crystal; symmetry; case; theory; theoretical Eg (direct) [eV]; experiment
monoclinic ordered Ge₁.₅Si₁.₅N₄; C2, no. 5; +1.2% uniaxial strain along [100]; HSE06@PBE; 4.294; -
HfTiO4; P-4m2; on the lattice of HfSnO4; r2SCAN; 2.702; -
rocksalt AgCl; -; +3% biaxial strain in the (110) plane, other dimensions held; GW (G₀W₀@PBE); 4.228; unstrained AgCl (Fm-3m): smallest direct gap 5.15 eV
Ga3Al2N5; R3m; -; PBEsol; 2.310; Al0.4Ga0.6N (alloy, wurtzite, P63mc): band gap 4.22 eV (film, 295 K, optical transmission)